crystal  space group  system  functional  remark  result  measured
orthorhombic SnSrS3  Pnma, orthorhombic  on the lattice of CaSnS3  r2SCAN  -  mean nearest-neighbour distance 2.596 Å; average nearest-neighbor distance at the 6-coordinate Sr site 2.971 Å  -
tetragonal VTaSi2SbP  P4mm, tetragonal  -  HSE06  -  computed bandgap energy 0.00 eV  -
Cd5ZnS4Se2  P3m1  -  GLLB-SC  -  computed bandgap energy 1.62 eV  -
tetragonal Ca2RbCsSb2  P4mm, tetragonal  -  BLYP  doubtful  hole effective mass (harmonic mean over directions) 3.235 m₀  -
tetragonal HgMgGe2As4  I-4, tetragonal  +2.4% uniaxial strain along [001], other dimensions held  r2SCAN  without LO-TO splitting  maximum zone-center phonon frequency (no LO-TO splitting) 286 cm-1  -
SnSi7  P-4m2  -  r2SCAN  -  ρ_calc 3.016 g/cm³; mean nearest-neighbour distance 2.394 Å; length of lattice vector a 3.936 Å; lattice parameter c 11.21 Å; average nearest-neighbor distance at the 4-coordinate Sn site 2.543 Å  -
tetragonal RhAl  I4_1/amd, tetragonal  -  PET-OMAD-S (machine-learned potential)  -  ΔHf -0.74 eV/atom  RhAl (Pm-3m): formation enthalpy -212.7 kJ/mol (powder, direct synthesis calorimetry)
rhombohedral HgNa2Rb2As2  R-3m, rhombohedral  -  PET-MAD-S 1.6 (machine-learned potential)  -  elastic stiffness constant C11 26.35 GPa; elastic stiffness constant C12 7.88 GPa; elastic stiffness constant C13 9.33 GPa; elastic stiffness constant C33 39.12 GPa; elastic stiffness constant C44 -1.34 GPa  -
tetragonal GaMg2AgO4  I-42m, tetragonal  -  vdW-DF-cx  -  CBM effective mass 0.27 m₀  -
monoclinic Ta2GeSi3  Cm, monoclinic  -  MACE-MPA-0 (machine-learned potential)  -  cell volume per atom 15.0 Å^3/atom  -
monoclinic BiInO4  P2/c, monoclinic  -  r²SCAN+SOC  -  computed direct gap Eg,dir 0.271 eV  -
monoclinic Nb2Cu4TlKS8  Pm, monoclinic  +2% biaxial strain in the (100) plane  r2SCAN  -  cell volume per atom 24.3 Å^3/atom  -